Lattice constant c: theory against experiment

### Mo2Ni3P (P63/mmc)
| source | value | notes |
|---|---|---|
| PBE | 7.386 Å | calculated |
| PBEsol | 7.317 Å | calculated |
| expt. | 7.601 Å | MgZn2 type, X-ray diffraction |

### PrMn2Ge2 (I4/mmm)
| source | value | notes |
|---|---|---|
| PBEsol | 10.6 Å | calculated |
| expt. | 10.902 Å | ThCr2Si2 type, powder, X-ray diffraction |
| expt. | 10.92 Å | - |

### Ti5Si4 (P41212)
| source | value | notes |
|---|---|---|
| r2SCAN | 12.15 Å | calculated |
| expt. | 12.171 Å | - |
| expt. | 12.19 Å | tetragonal, Zr5Si4 type |

### MgBr2 (P-3m1)
| source | value | notes |
|---|---|---|
| HSE06 | 7.181 Å | calculated |
| LDA | 6.11 Å | calculated |
| HSE06+D3 | 6.136 Å | calculated |
| vdW-DF-cx | 6.321 Å | calculated |
| r2SCAN | 6.532 Å | calculated |
| revPBE+D3 | 6.193 Å | calculated |
| PBEsol | 6.601 Å | calculated |
| MS2 | 6.7 Å | calculated |
| expt. | 6.26 Å | CdI2 type |
| expt. | 6.294 Å | CdI2 type |
| expt. | 6.256 Å | CdI2 type |

### CeCo2P2 (I4/mmm)
| source | value | notes |
|---|---|---|
| PBEsol | 9.414 Å | calculated |
| expt. | 9.599 Å | 295 K, powder X-ray diffraction |

### HgGa2Te4 (I-4)
| source | value | notes |
|---|---|---|
| PBE | 12.02 Å | calculated |
| expt. | 12.01 Å | tetragonal defect chalcopyrite type |
| expt. | 12.037 Å | tetragonal defect chalcopyrite type |

### Tl2HgSnSe4 (I-42m)
| source | value | notes |
|---|---|---|
| r2SCAN | 6.988 Å | calculated |
| HSE06 | 6.99 Å | calculated |
| expt. | 6.885 Å | tetragonal |

### stannite Ag2ZnSnS4
| source | value | notes |
|---|---|---|
| HSE06 | 12.22 Å | calculated |
| PBEsol | 11.88 Å | calculated |
| r2SCAN | 12.2 Å | calculated |
| PBE | 12.17 Å | calculated |
| expt. | 10.829 Å | pirquitasite, stannite type |